## VTi3Si4 (space group Pmmm), neutral V-on-Si antisite (site 1 of 2), 32-atom cell
PBEsol results
average outward displacement of the defect's nearest neighbors: -0.017 Å
maximum change in position of a host atom: 0.140 Å

## Pd2Ni2SiGe3 (space group Pm), under +3% of biaxial strain in the (001) plane (on the ordered crystal's own axes)
PBE results
density of electronic states g(E) within roughly 0.4 eV on either side of the Fermi level: 0.296 states/eV per atom

## C15 Ir2Y, silver incorporated on the iridium sublattice, 1 in 16
PBEsol results
ΔE_sub: 1.0 eV

## ordered Cu2Sb0.5As0.5 (space group P4mm), phosphorus incorporated on the arsenic sublattice, under +2.25% of biaxial strain in the (001) plane, 1 in 4
MACE-MPA-0 (machine-learned potential) results
ΔE_sub: 0.2 eV

## (10-10) ordered Sc0.5Al0.5N surface (space group R-3m), 3.5 Å film
PBEsol results
remark: doubtful: it includes the strain energy of another functional's geometry
surface energy per unit area: 2.5 J m⁻²

## PbSe2Sn (space group R-3m), indium incorporated on the lead sublattice, 1 in 7
LDA results
lattice parameter a: 4.206 Å
length of lattice vector c: 20.76 Å
avg. dopant–NN distance (6 neighbors): 2.982 Å
relative change in volume per atom: -0.386 %

## gallium(II) sulfide, neutral vacant sulfur site in a sheet, 36-atom cell
r²SCAN+D3(BJ) results
ionization potential: 6.1 eV

## O9RuSr3Ti2 (space group P-3m1)
PBE results
remark: doubtful: it includes the strain energy of another functional's geometry
ΔE_f: -2.7 eV per atom

## (100) scandium tantalate surface (space group I-4m2), 3.9 Å film
PBEsol results
surface energy per unit area: 0.7 J m⁻²

## LiBeP (space group P4/nmm)
PBE results
lattice parameter a: 3.615 Å
length of lattice vector c: 6.018 Å
ρ: 1.982 g/cc
mean NN distance: 2.351 Å
average distance between Li and its 9 nearest neighbours: 2.717 Å
measured: a = 3.617, c = 6.032 Å, density 1.98 g/cm³ (anti-PbFCl type)

## ordered Ge1.5Si1.5N4 (space group Cc)
SevenNet-0+D3(BJ) (machine-learned potential) results
isotropic shear modulus μ (Hill approximation): 97.75 GPa
Hill-averaged Young's modulus: 249.8 GPa

## GaAl2N3 (space group P-3m1), (11-20) surface, 7.3 Å film
PBEsol results
surface energy per unit area: 2.9 J m⁻²